First-principles data

Calculations on the monoclinic Li₄SeO₅(0 0 1) surface [No. 15] (15.5 Å slab) with HSE12s yield a computed band gap of 5.3 eV.

With PBEsol+DMFT, we obtain for a (100) film of Ta₄Co₅ (film thickness ~12 Å, {110}-oriented with respect to the parent cubic axes) a computed band gap of 0.0 eV.

With DFT-r2SCAN, we obtain for Ge_O (1-fold site) in shcherbinaite (V₂O₅) (on 1 of 20 sublattice sites) a substitution energy of 2.4 eV.

With DFT-HSE06, we obtain for a (010) film of Mn₂Rh₃Ge (thickness: approx. 13 Å, indexing: ordered cell, substitution: Re for outermost Mn) (remark: doubtful: the result may owe much to the strain of another method's geometry) a work function of 5.0 eV.

Calculations on Va_Cl (q = 0) in a sheet of AgBrCl (36 atoms/cell) with HSEsol (remark: doubtful: the run may have ended in a false, metastable or unconverged electronic or spin state) yield a work function of 6.8 eV.

Calculations on a neutral O vacancy (site 1 of 3) in Mg3ZnO4 [Imm2] (32-atom cell, from the pure elements) with SevenNet-l3i5 (machine-learned potential) yield a formation energy of 5.1 eV.

With DFT-HSE06, we obtain for As substituting for Te (next to 1 Ag, 1 Cu and 2 In) in Ag3CuIn4Te8 [P-4] (1 in 16) a substitution energy of 1.4 eV.

Calculations on A15 Ta3Si [Pm-3n] with DFT-r2SCAN yield a volume of 17 Å³ per atom.

Calculations on orthorhombic V₂WSi₆ [No. 21] with MACE-MPA-0 (machine-learned potential) (remark: without LO-TO splitting) yield a highest zone-center phonon of 423 cm⁻¹.

Calculations on L12-ordered CoPt₃ with HSE12s yield a density of states within about 0.4 eV of the Fermi level of 0.532 states/eV per atom, a spin polarisation near the Fermi level of -4.55 % and a largest spin moment on one atom of 2.643 μB. Experiment gives it an ordered moment of 1.64 μB (for Co, polarized neutron diffraction).

With PBEsol+SOC, we obtain for GdPdAl [P-62m] a density of states within about 0.2 eV of the Fermi level of 0.722 states/eV per atom, a largest spin moment on one atom of 6.777 μB and a largest orbital moment on one atom, in size of 0.047 μB.

Calculations on triclinic ordered Cd₀.₈Zn₀.₂Se₀.₄S₀.₆ [No. 1] with DFT-PBEsol yield an electron effective mass of 0.09 electron masses.

Calculations on the hexagonal Ag₃InGa₃(0001) surface [No. 194] (9.5 Å slab) with PET-OMat-S (machine-learned potential) yield a surface energy of 0.4 J/m².

Calculations on the (11-20) surface of BeCd3S2Te2 [R3m] (10.5 Å film) with DFT-r2SCAN yield a surface energy of 0.3 J/m².

Calculations on monoclinic Sr₂ZrSnO₆ [No. 14] with SevenNet-l3i5+D3(BJ) (machine-learned potential) yield a volume of 14 Å³ per atom.

Calculations on Te_P (6-fold site) in triclinic ordered InP₀.₅Sb₀.₅ [No. 2] (on 1 of 9 sublattice sites) with SevenNet-l3i5 (machine-learned potential) yield a substitution energy of -0.7 eV.